Calculations on Y<sub>3</sub>Ni<sub>3</sub>Si [#12] with DFT (r2SCAN) yield a total magnetic moment per atom of 0.00 μB/atom.
With DFT (r2SCAN), we obtain for Hf<sub>5</sub>NiSn<sub>3</sub> [#193] a total magnetic moment per atom of 0.00 μB/atom.
With hybrid DFT (HSE06), we obtain for Rb2TeO3 [C2/m] a total magnetic moment per atom of 0.00 μB/atom.
Calculations on CuCd<sub>3</sub>AlTe<sub>5</sub> [#20] with r²SCAN+rVV10 yield a total magnetic moment per atom of 0.00 μB/atom.
Calculations on BiAl2Se4 [P4/nnc, No. 126] with HSEsol yield a total magnetic moment per atom of 0.00 μB/atom.
With r²SCAN+U, we obtain for post-spinel NaV<sub>2</sub>O<sub>4</sub> a total magnetic moment per atom of 0.43 μB/atom.
Calculations on Hg<sub>7</sub>Cd<sub>16</sub>RhSe<sub>16</sub>S<sub>8</sub> [#1] with r²SCAN+rVV10 yield a total magnetic moment per atom of 0.00 μB/atom.
Calculations on NaMgAs [#129] with DFT (r2SCAN) yield a total magnetic moment per atom of 0.00 μB/atom.
Calculations on Hf2IrN2 [I4/mmm] with DFT (r2SCAN) (remark: the magnetic order is undecided) yield a total magnetic moment per atom of 0.02 μB/atom.
With DFT (r2SCAN), we obtain for Fe<sub>5</sub>Co<sub>6</sub>Al [#71] a total magnetic moment per atom of 2.07 μB/atom.
With r²SCAN+rVV10, we obtain for CeRuSn [#12] a total magnetic moment per atom of 0.00 μB/atom. In experiments on it, the saturation moment per atom is 0.2367 μB (monoclinic CeCoAl-type 3c superstructure, single crystal, along c, 1.8 K, vibrating sample magnetometry).
With r²SCAN+rVV10, we obtain for ZnRe<sub>2</sub>O<sub>8</sub> [#164] a total magnetic moment per atom of 0.00 μB/atom.
Calculations on Ti10Sn3Sb3 [P-62m] with DFT (r2SCAN) yield a total magnetic moment per atom of 0.15 μB/atom.
With DFT (r2SCAN), we obtain for BaNiSi<sub>2</sub> [#59] a total magnetic moment per atom of 0.00 μB/atom.
With HSEsol, we obtain for Al32Si16Te15S [P-4] a total magnetic moment per atom of 0.00 μB/atom.
With DFT (r2SCAN), we obtain for Mg<sub>2</sub>Zr [#139] a total magnetic moment per atom of 0.00 μB/atom.
With hybrid DFT (HSE06), we obtain for In<sub>26</sub>RuN<sub>27</sub> [#216] a total magnetic moment per atom of 0.00 μB/atom.
With DFT (r2SCAN), we obtain for Sr<sub>2</sub>Ge [#225] a total magnetic moment per atom of 0.00 μB/atom.
With r²SCAN+rVV10, we obtain for BiCuPdS3 [P212121] a total magnetic moment per atom of 0.00 μB/atom.
With DFT (r2SCAN), we obtain for CsPdAs [#14] a total magnetic moment per atom of 0.00 μB/atom.
Calculations on NiOs2Al3 [Cmmm] with DFT (r2SCAN) yield a total magnetic moment per atom of 0.00 μB/atom.
Calculations on ScPt<sub>6</sub>Sb [#123] with r²SCAN+rVV10 yield a total magnetic moment per atom of 0.00 μB/atom.
With DFT (r2SCAN), we obtain for Sc<sub>6</sub>AsS<sub>5</sub> [#12] a total magnetic moment per atom of 0.00 μB/atom.
Calculations on La<sub>4</sub>Ir<sub>2</sub>Cl [#166] with r²SCAN+D4 yield a total magnetic moment per atom of 0.00 μB/atom.
With DFT-PBEsol, we obtain for Ti2GaO [P63/mmc] a total magnetic moment per atom of 0.00 μB/atom.
Calculations on Gd<sub>2</sub>AgIn<sub>3</sub> [#25] with DFT (r2SCAN) yield a total magnetic moment per atom of 0.00 μB/atom.
With DFT (r2SCAN), we obtain for PrPdSn [#62] (remark: 4f moments left out) a total magnetic moment per atom of 0.00 μB/atom.
Calculations on Li<sub>2</sub>CdSiO<sub>4</sub> [#31] with hybrid DFT (HSE06) yield a total magnetic moment per atom of 0.00 μB/atom.
With r²SCAN+rVV10, we obtain for Ge3AsP2 [C2/m] a total magnetic moment per atom of 0.00 μB/atom.
With r²SCAN+rVV10, we obtain for PbC2O4 [P-1] a total magnetic moment per atom of 0.00 μB/atom.
With r²SCAN+rVV10, we obtain for CaCuSb [#194] a total magnetic moment per atom of 0.00 μB/atom.
Calculations on YZn<sub>3</sub>Ga [#107] with DFT (r2SCAN) yield a total magnetic moment per atom of 0.00 μB/atom.